Computed values

Crystal, Symmetry, Case, Functional, Remark, Result, measured
2H-AgNiO₂, "P6₃/mmc, no. 194", -, HISS, doubtful: the cell's symmetry or starting geometry may have kept it from a lower structure, maximum local spin moment 1.283 μB, "AgNiO2 (2H hexagonal, charge-ordered sqrt3 x sqrt3 cell, P6322): ordered moment 1.522 μB (for Ni, 4 K, neutron powder diffraction)"
Sr3CaO4, Pm-3m, "As substituting for O (next to 2 Ca and 4 Sr), 1 in 16", DFT-PBEsol, -, total spin moment per cell 1 μB; maximum local spin moment 0.484 μB, -
MgAg₂Zn₆, "C2/m, no. 12", -, hybrid DFT (HSE06), doubtful: it includes the strain energy of another functional's geometry, E_form -0.03 eV/atom, -
chalcopyrite MgSnAs₂, -, -, DFT (r2SCAN), -, incompressibility 54 GPa, -
Ti₂In, "I4/mmm, no. 139", "zinc-on-indium substitution (Zn_In), site fraction 1/9", DFT (r2SCAN), -, "lattice parameter a 3.290 angstrom; lattice parameter c 10.06 angstrom; ⟨d_NN⟩ (dopant site, 14-fold coordination) 3.041 angstrom; atomic volume change ΔΩ/Ω_0 -1.198 %", -
Nb₂VSe₄, "C2/m, no. 12", "(010) facet, 8.6 Å thick", DFT (LDA), not the ground state, net magnetic moment μ 0.36 Bohr magnetons per atom, -
VAl₅, -, "thin film exposing the (101̄0) face, ~13 Å slab cut parallel to {11-20} of the hexagonal parent structure, with Tl occupying the outermost Al sites", DFT (r2SCAN), doubtful, density of states within about 0.2 eV of the Fermi energy 0.452 states/eV per atom; spin polarization P close to the Fermi level -2.23 %; maximum local spin moment 2.799 μB, -
A15 Mo₃Ir, -, "cerium-on-molybdenum substitution (Ce_Mo), site fraction 1/24", mBEEF, -, density of states within about 0.4 eV of the Fermi energy 1.038 states/eV per atom, -
MgCd₃Zn₂Te₃Se₃, "Cm, no. 8", -, DFT-PBEsol, -, CBM effective mass 0.08 m_0, -
Zr2RuZn, P4/mmm, "(110) surface, 9.2 Å film", TASK, -, calculated E_g 0.00 eV, -
AuTeSe, P2/c, "neutral Au-on-Se antisite, 24-atom cell, from the pure elements", hybrid DFT (HSE06), doubtful: it includes the strain energy of another functional's geometry, formation enthalpy 0.90 eV, -
PdSe2, Pa-3, "Pb substituting for Pd, 12.5% Pb", DFT-PBEsol, -, calculated E_LUMO − E_HOMO 0.000 eV, -
AgAl, "Fmm2, no. 42", "gold-on-silver substitution (Au_Ag) (site 2 of 4), site fraction 1/12", DFT (LDA), doubtful: it includes the strain energy of another functional's geometry, substitution energy E_sub -0.65 eV, -
Y₂Pt₆P, "R3̄m, no. 166", -, HISS, -, calculated E_g 0.00 eV, -
B2 CoFe, -, "vanadium-on-cobalt substitution, site fraction 1/16", DFT (r2SCAN), doubtful, density of states within about 0.4 eV of the Fermi energy 0.457 states/eV per atom; spin polarization P close to the Fermi level -35.90 %; total spin moment per cell 72.84 μB; maximum local spin moment 3.101 μB, -
ordered Sn₀.₂₅Si₀.₂₅Ge₀.₅, "P3̄m1, no. 164", "(101̄0) facet, 3.6-Å-thick slab passivated with hydrogen", hybrid DFT (HSE06), -, calculated E_g 1.86 eV, -
IrPtPd₄Ge₈, "P1̄, no. 2", -, DFT (LDA), -, density of states within about 0.4 eV of the Fermi energy 0.331 states/eV per atom, -
Cu₁₁Al, "P6̄2m, no. 189", "(101̄0) facet, 3.8 Å thick", hybrid DFT (HSE06), -, WF 4.32 eV, -
WMoCrC₃, "P3m1, no. 156", "(112̄0) facet, 8.5 Å thick", DFT-PBEsol, -, WF 4.47 eV, -
Sc4SbTe3, I4/mmm, -, DFT (LDA), doubtful: it includes the strain energy of another functional's geometry, E_form -1.20 eV/atom, -
ZrTa₄C₅, "I4/mmm, no. 139", -, PET-OMAD-S (machine-learned potential), -, lowest zone-centre optic mode frequency (negative when imaginary) 82.53 cm⁻¹, -
ilmenite-type ZnSnO₃, -, "copper-on-tin substitution (Cu_Sn), site fraction 1/8", hybrid DFT (HSE06), doubtful: it includes the strain energy of another functional's geometry, substitution energy E_sub 6.24 eV, -
As₄SeS₃Br₄, "Cm, no. 8", -, r2SCAN+D3(BJ), -, calculated E_g 1.48 eV, -
orthorhombic NiGe, -, "(010) facet, 5.1 Å thick", DFT (r2SCAN), -, surface energy 1.55 J m⁻², -
Y₂PdAs₂, "P6₃mc, no. 186", -, DFT (r2SCAN), -, lattice parameter a 4.255 angstrom; lattice parameter c 14.05 angstrom; mass density 6.543 g/cm³; average distance from each atom to its closest neighbor 2.753 angstrom; closest atom–atom distance 2.472 angstrom, -
PtNi2Sn4, R-3m, "(10-11) surface, 10.7 Å film", hybrid DFT (HSE06), -, density of states within about 0.2 eV of the Fermi energy 0.392 states/eV per atom, -
CoPtAl₂, "P4/mmm, no. 123", -, hybrid DFT (HSE06), -, calculated E_g 0.00 eV, -
hexagonal Ta₂N, "P3̄1m, no. 162", -, PET-OMAD-S (machine-learned potential), -, E_form -1.08 eV/atom, "formation enthalpy -270.7 kJ/mol (298.15 K, combustion bomb calorimetry)"
CsRbPtC₂, "P3m1, no. 156", "neutral carbon self-interstitial (Cᵢ), pure-element reservoirs, 30-atom supercell", DFT (r2SCAN), doubtful, formation enthalpy 2.71 eV, -
Sr₂PdO₄, "Pbam, no. 55", "(010) facet, 4.9 Å thick", DFT-PBEsol, -, electron affinity χ 2.94 eV, -
SrLa₃Ti₄O₁₂, "Pmm2, no. 25", "chlorine-on-oxygen substitution (Cl_O) (site 2 of 6), site fraction 1/24", hybrid DFT (HSE06), -, substitution energy E_sub 5.40 eV, -
RbAgSiF₆, "P312, no. 149", -, hybrid DFT (HSE06), -, calculated largest energy gap near the Fermi level 5.375 eV; calculated E_LUMO − E_HOMO 5.375 eV, -